formula, space group, system, method, result, measured
Y2CoOs3Si4, P-4m2, -, DFT-r2SCAN, net magnetic moment 0.00 μB/atom, -
MgNi3B, Pm-3m, (310) surface, r2SCAN+rVV10, work function 4.61 eV, -
MgCdTe2, No. 122, -, HSEsol, volume 33.6 Å³/atom, -
Pr12AlGe8Si3, No. 38, (001) face, DFT-r2SCAN, adsorption energy of whole N2 in r2SCAN -1.27 eV, -
LiAgP2S6, C2/m, -, r2SCAN+rVV10, formation energy -0.46 eV/atom, -
CaAcGe3, No. 63, (150) face, DFT-r2SCAN, work function 2.97 eV, -
YFe2Si3, No. 164, -, DFT-PBEsol, shear modulus 86 GPa; Young's modulus 217 GPa, -
SmPt3Ge, No. 99, -, DFT-r2SCAN, density 14.21 g/cm³; energy above competing phases -1 meV/atom; states at Fermi level 0.45 per eV per atom, -
CoNiBeSi, P4mm, -, DFT-r2SCAN, net magnetic moment 0.17 μB/atom, -
BaAuAs, No. 194, (10-11) face, DFT-r2SCAN, surface energy 0.68 J/m2, -
KBaVO4, No. 62, -, PBE0, volume 17.1 Å³/atom, volume = 16.99 Å³/atom (diffraction)
NaSbTe2, C2/c, -, r2SCAN+rVV10, shear modulus 13 GPa; Young's modulus 31 GPa, -
Ca2C3, No. 205, -, r2SCAN+rVV10, formation energy -0.26 eV/atom, -
RbTaWO6, Pnma, -, DFT-r2SCAN, volume 16.4 Å³/atom, -
SnGe3(SeO3)8, No. 2, -, r2SCAN+rVV10, bulk modulus 39 GPa, -
BaPb2Hf2S7, No. 36, start: r²SCAN, GW (G0W0 from r2SCAN), theoretical band gap 2.21 eV, -